DFT results

Q: What does PET-OMat-S (machine-learned potential) give for MgCd2ZnTeS3 [No. 1]?
A: The VRH shear modulus G is 19.24 GPa, the Hill Young's modulus E_H is 51.20 GPa, the largest normal-mode wavenumber at the simulation cell's Brillouin-zone center is 323.2 cm^-1, the mixing enthalpy with respect to I-4 MgCd2ZnTe4 and I-4 MgCd2ZnS4 is 26.23 meV atom⁻¹, the isotropic Poisson ratio (VRH) is 0.330 and the longitudinal acoustic velocity (polycrystalline average) is 4.208 km/s.

Task: estimate the HSE result for a neutral Sn vacancy (VSn) (site 2 of 2) in ordered Sn0.75Ge0.25O2 [No. 71] (24-atom cell).
Answer: calculated HOMO-LUMO energy gap ΔE_HL 0.248 eV, net magnetic moment of the simulation cell (spin only) 4 Bohr magnetons and largest atomic spin magnetic moment 0.559 Bohr magnetons

Task: estimate the GGA-PBE result for NbCo2Al [No. 123].
Answer: cell parameter a 2.797 Å and cell length c 6.569 Å

Q: What does GGA-PBE give for the AlBNP (010) surface [No. 8] (4.6 Å film)?
A: The E_vac − E_F is 4.33 eV.

Q: What does r²SCAN give for the Pb3CdTe4 (100) surface [No. 12] (7.3 Å film)?
A: The calculated direct band gap is 0.923 eV.

Task: estimate the LDA result for CuPt-ordered GaAs0.5Sb0.5 (remark: doubtful).
Answer: electronic density of states near the Fermi level (within about 0.2 eV) 0.032 states/eV per atom

Q: What does PET-MAD-S 1.6 (machine-learned potential) give for neutral interstitial Li (Li(i)) in CuZnS2 [No. 156] (under +2% of biaxial strain in the (0001) plane, 36-atom cell, from the pure elements)?
A: The energy of formation is -2.19 eV.

Q: What does r²SCAN give for the ScGaO3 (11-20) surface [No. 161] (10.3 Å film) (remark: doubtful: it includes the strain energy of another functional's geometry)?
A: The surface formation energy is 1.48 J/m^2.

Task: estimate the GGA-PBE result for the Al3InP2Sb2 (010) surface [No. 8] (10.6 Å film).
Answer: ionization potential 5.14 eV

Q: What does HSE give for HfPt3S3Se5 [No. 6]?
A: The calculated direct band gap is 1.434 eV.

Q: What does PET-MAD-S 1.6 (machine-learned potential) give for In2H2Cl3F [No. 69]?
A: The average volume per atom is 21.9 Å^3/atom.

Task: estimate the WC result for TiMoSi2 [Pmn21] (remark: doubtful: it includes the strain energy of another functional's geometry).
Answer: enthalpy of formation -0.57 eV per atom

Q: What does PET-MAD-S 1.6 (machine-learned potential) give for Ca4Hf3ZrTe12 [No. 2]?
A: The bulk modulus K is 45 GPa.

Q: What does LDA give for CaSb2 [Cmcm]?
A: The electronic density of states near the Fermi level (within about 0.2 eV) is 0.295 states/eV per atom.

Task: estimate the PBE0@PBE result for Cs2Pb2Sn2O7 [No. 147].
Answer: calculated band gap 4.72 eV

Measurements on BN (R3m) find an optical gap of 6.15 eV (film, 1 layer, 4 K, deep-UV reflectance contrast).
Task: estimate the HSE result for a sheet of r-BN [R3m] (4 layers).
Answer: calculated band gap 5.36 eV

Task: estimate the LDA result for Ti2CN [R-3m].
Answer: enthalpy of formation -1.60 eV per atom

Q: What does GGA-PBEsol give for Zr4S5O3 [No. 6] (remark: doubtful)?
A: The electron effective mass m* is 0.76 m_e.

Task: estimate the LDA result for a (10-10) film of InN (about 12 Å thick, with Ga for the outermost In).
Answer: electron affinity (EA) 5.42 eV

Task: estimate the GGA-PBE result for the Ta2NbCN2 (010) surface [No. 38] (9.2 Å film).
Answer: E_vac − E_F 4.51 eV

Task: estimate the r²SCAN result for an As dopant on a P site (AsP) in In2PN [No. 115] (1 in 8).
Answer: calculated HOMO-LUMO energy gap ΔE_HL 0.000 eV

As measured, bulk TiO2 (phase not stated) has a band gap of 3.2 eV (bulk).
Task: estimate the HSE result for a (010)-oriented surface of titanium dioxide (TiO2) [No. 62] (5.7 Å film).
Answer: calculated band gap 4.96 eV

Q: What does PET-OMat-S (machine-learned potential) give for Cd6S3TeSe2 [No. 157]?
A: The average volume per atom is 29.0 Å^3/atom.

Task: estimate the GGA-PBE result for the neutral C self-interstitial (C(i)) in Hf4SiCN2 [No. 12] (24-atom cell, from the pure elements).
Answer: energy of formation 0.76 eV